compound & symmetry & experimental value & theory & result \\
\hline
CsRuP2O7 & C2 & - & r2SCAN shifted to the HSE06 gap & long-wavelength index of refraction 1.65; ε_inf 2.72; index of refraction at 589 nm 1.69; long-wavelength refractive-index anisotropy 0.127; optical birefringence at 589 nm 0.168; photon energy at which the direct absorption coefficient reaches 1 μm⁻¹ 2.56 eV \\
triclinic C5H6AgClN2O4 & P-1 & - & r2SCAN+rVV10 shifted to the HSE06 gap & long-wavelength index of refraction 1.75; ε_inf 3.07; index of refraction at 589 nm 1.79; long-wavelength refractive-index anisotropy 0.299; optical birefringence at 589 nm 0.346; Abbe's number 26 \\
orthorhombic La2HfSe5 & Pnma & - & r2SCAN shifted to the HSE06 gap & long-wavelength index of refraction 2.98; ε_inf 8.91; index of refraction at 589 nm 3.44; long-wavelength refractive-index anisotropy 0.105; optical birefringence at 589 nm 0.279; photon energy at which the direct absorption coefficient reaches 1 μm⁻¹ 1.99 eV \\
tetragonal Bi2CdO2Se2 & P4_2/nmc & - & r2SCAN shifted to the HSE06 gap & long-wavelength index of refraction 2.94; ε_inf 8.62; index of refraction at 589 nm 3.38; long-wavelength refractive-index anisotropy 0.187; optical birefringence at 589 nm 0.428; photon energy at which the direct absorption coefficient reaches 1 μm⁻¹ 2.13 eV \\
half-Heusler ZrRuTe & - & - & r2SCAN shifted to the HSE06 gap & long-wavelength index of refraction 3.87; ε_inf 15.0; index of refraction at 589 nm 4.69; photon energy at which the direct absorption coefficient reaches 1 μm⁻¹ 1.84 eV; calculated optical absorption onset relative to E_g 0.09 eV; photon energy at which the direct absorption coefficient reaches 10 μm⁻¹ 2.62 eV \\
monoclinic BaYCuTe3 & P2_1/m & - & r2SCAN+rVV10 shifted to the HSE06 gap & long-wavelength index of refraction 2.75; ε_inf 7.55; index of refraction at 589 nm 3.14; long-wavelength refractive-index anisotropy 0.126; optical birefringence at 589 nm 0.278; photon energy at which the direct absorption coefficient reaches 1 μm⁻¹ 1.96 eV \\
Na2GaTiCl6 & P1 & - & r2SCAN+U+rVV10 shifted to the HSE06 gap & long-wavelength index of refraction 1.85; ε_inf 3.41; index of refraction at 589 nm 1.92; long-wavelength refractive-index anisotropy 0.027; optical birefringence at 589 nm 0.045; photon energy at which the direct absorption coefficient reaches 1 μm⁻¹ 2.60 eV \\
orthorhombic Fr2KH3 & Immm & - & r2SCAN+rVV10 shifted to the HSE06 gap & long-wavelength index of refraction 1.76; ε_inf 3.10; index of refraction at 589 nm 1.83; long-wavelength refractive-index anisotropy 0.012; optical birefringence at 589 nm 0.016; Abbe's number 12 \\
rhombohedral CoPaF6 & R-3 & - & r2SCAN+U shifted to the HSE06 gap & long-wavelength index of refraction 1.49; ε_inf 2.22; index of refraction at 589 nm 1.50; long-wavelength refractive-index anisotropy 0.001; optical birefringence at 589 nm 0.001; Abbe's number 70 \\
triclinic Li2MnO2F & P-1 & - & r2SCAN+U shifted to the HSE06 gap & long-wavelength index of refraction 1.85; ε_inf 3.44; index of refraction at 589 nm 1.90; long-wavelength refractive-index anisotropy 0.289; optical birefringence at 589 nm 0.323; Abbe's number 25 \\
RbAs4F13 & I-4 & - & r2SCAN shifted to the HSE06 gap & long-wavelength index of refraction 1.54; ε_inf 2.38; index of refraction at 589 nm 1.56; long-wavelength refractive-index anisotropy 0.032; optical birefringence at 589 nm 0.034; Abbe's number 51 \\
triclinic Cs2Mo4O13 & P-1 & - & r2SCAN shifted to the HSE06 gap & long-wavelength index of refraction 1.98; ε_inf 3.93; index of refraction at 589 nm 2.04; long-wavelength refractive-index anisotropy 0.042; optical birefringence at 589 nm 0.042; Abbe's number 25 \\
triclinic H3BO3 & - & refractive index 1.459 (at 589 nm, greatest principal value), size of the birefringence 0.119 (sassolite) & r2SCAN+rVV10 shifted to the HSE06 gap & long-wavelength index of refraction 1.47; ε_inf 2.15; index of refraction at 589 nm 1.47; long-wavelength refractive-index anisotropy 0.127; optical birefringence at 589 nm 0.129; Abbe's number 93 \\
monoclinic PbMgSi2O6 & C2/c & - & r2SCAN shifted to the HSE06 gap & long-wavelength index of refraction 1.84; ε_inf 3.39; index of refraction at 589 nm 1.87; long-wavelength refractive-index anisotropy 0.055; optical birefringence at 589 nm 0.060; Abbe's number 41 \\
monoclinic Cs3(HSeO4)(SeO4) & P2_1/m & - & r2SCAN shifted to the HSE06 gap & long-wavelength index of refraction 1.63; ε_inf 2.64; index of refraction at 589 nm 1.64; long-wavelength refractive-index anisotropy 0.046; optical birefringence at 589 nm 0.048; Abbe's number 59 \\
PrYNBr3 & C2/m & - & r2SCAN+rVV10 shifted to the HSE06 gap & long-wavelength index of refraction 2.07; ε_inf 4.27; index of refraction at 589 nm 2.13; long-wavelength refractive-index anisotropy 0.061; optical birefringence at 589 nm 0.073; Abbe's number 21 \\
cubic Na6CoF8 & Fm-3m & - & r2SCAN+U shifted to the HSE06 gap & long-wavelength index of refraction 1.35; ε_inf 1.83; index of refraction at 589 nm 1.36; Abbe's number 87; photon energy at which the direct absorption coefficient reaches 1 μm⁻¹ 7.76 eV; calculated optical absorption onset relative to E_g 2.63 eV \\
monoclinic RbAg3Te2 & C2/m & - & r2SCAN+rVV10 shifted to the HSE06 gap & long-wavelength index of refraction 2.86; ε_inf 8.19; index of refraction at 589 nm 3.19; long-wavelength refractive-index anisotropy 0.161; optical birefringence at 589 nm 0.532; photon energy at which the direct absorption coefficient reaches 1 μm⁻¹ 1.24 eV \\
tetragonal Rb3SiF7 & P4/mbm & - & r2SCAN shifted to the HSE06 gap & long-wavelength index of refraction 1.42; ε_inf 2.02; index of refraction at 589 nm 1.43; long-wavelength refractive-index anisotropy 0.003; optical birefringence at 589 nm 0.003; Abbe's number 120 \\
C10H17NO3S & P-1 & - & r2SCAN+rVV10 shifted to the HSE06 gap & long-wavelength index of refraction 1.69; ε_inf 2.85; index of refraction at 589 nm 1.72; long-wavelength refractive-index anisotropy 0.193; optical birefringence at 589 nm 0.221; Abbe's number 33 \\
monoclinic Sn2BrCl3 & C2/m & - & r2SCAN+rVV10 shifted to the HSE06 gap & long-wavelength index of refraction 2.09; ε_inf 4.37; index of refraction at 589 nm 2.18; long-wavelength refractive-index anisotropy 0.157; optical birefringence at 589 nm 0.182; Abbe's number 16 \\
monoclinic C4H10Cl2FeN2 & C2/c & - & r2SCAN+rVV10 shifted to the HSE06 gap & long-wavelength index of refraction 1.62; ε_inf 2.62; index of refraction at 589 nm 1.63; long-wavelength refractive-index anisotropy 0.036; optical birefringence at 589 nm 0.040; Abbe's number 56 \\
triclinic Ba2CeWO6 & P-1 & - & r2SCAN+U shifted to the HSE06 gap & long-wavelength index of refraction 2.12; ε_inf 4.49; index of refraction at 589 nm 2.20; long-wavelength refractive-index anisotropy 0.039; optical birefringence at 589 nm 0.029; photon energy at which the direct absorption coefficient reaches 1 μm⁻¹ 2.54 eV \\
rhombohedral Sn3GeTe4 & R3m & - & r2SCAN+rVV10 shifted to the HSE06 gap & long-wavelength index of refraction 6.15; ε_inf 37.8; index of refraction at 589 nm 4.43; long-wavelength refractive-index anisotropy 0.178; optical birefringence at 589 nm 0.550; photon energy at which the direct absorption coefficient reaches 1 μm⁻¹ 0.53 eV \\
C11H9FN2O5 & P-1 & - & r2SCAN+rVV10 shifted to the HSE06 gap & long-wavelength index of refraction 1.76; ε_inf 3.09; index of refraction at 589 nm 1.81; long-wavelength refractive-index anisotropy 0.543; optical birefringence at 589 nm 0.625; Abbe's number 17 \\
orthorhombic K2NiI2Br2 & Fmmm & - & r2SCAN+U+rVV10 shifted to the HSE06 gap & long-wavelength index of refraction 1.86; ε_inf 3.47; index of refraction at 589 nm 1.97; long-wavelength refractive-index anisotropy 0.259; optical birefringence at 589 nm 0.395; photon energy at which the direct absorption coefficient reaches 1 μm⁻¹ 2.59 eV \\
monoclinic C12H10AgN3O5 & C2 & - & r2SCAN+rVV10 shifted to the HSE06 gap & long-wavelength index of refraction 1.80; ε_inf 3.23; index of refraction at 589 nm 1.85; long-wavelength refractive-index anisotropy 0.334; optical birefringence at 589 nm 0.368; Abbe's number 21 \\
Dy3WO6(BO3) & P63 & - & r2SCAN shifted to the HSE06 gap & long-wavelength index of refraction 2.01; ε_inf 4.05; index of refraction at 589 nm 2.05; long-wavelength refractive-index anisotropy 0.039; optical birefringence at 589 nm 0.045; Abbe's number 37 \\
rhombohedral FrRb3Au4 & R-3m & - & r2SCAN shifted to the HSE06 gap & long-wavelength index of refraction 2.52; ε_inf 6.37; index of refraction at 589 nm 3.21; long-wavelength refractive-index anisotropy 0.003; optical birefringence at 589 nm 0.005; photon energy at which the direct absorption coefficient reaches 1 μm⁻¹ 1.89 eV \\
CsBiSnI6 & P312 & - & r2SCAN shifted to the HSE06 gap with spin–orbit coupling & long-wavelength index of refraction 2.31; ε_inf 5.32; index of refraction at 589 nm 2.67; long-wavelength refractive-index anisotropy 0.039; optical birefringence at 589 nm 0.168; photon energy at which the direct absorption coefficient reaches 1 μm⁻¹ 1.95 eV \\
monoclinic PmYCl3 & C2/m & - & r2SCAN+rVV10 shifted to the HSE06 gap & long-wavelength index of refraction 2.75; ε_inf 7.54; index of refraction at 589 nm 2.10; long-wavelength refractive-index anisotropy 0.296; optical birefringence at 589 nm 0.937; photon energy at which the direct absorption coefficient reaches 1 μm⁻¹ 1.26 eV \\
tetragonal AgAlGeS4 & I-4 & - & r2SCAN shifted to the HSE06 gap & long-wavelength index of refraction 2.28; ε_inf 5.20; index of refraction at 589 nm 2.38; long-wavelength refractive-index anisotropy 0.052; optical birefringence at 589 nm 0.051; Abbe's number 17 \\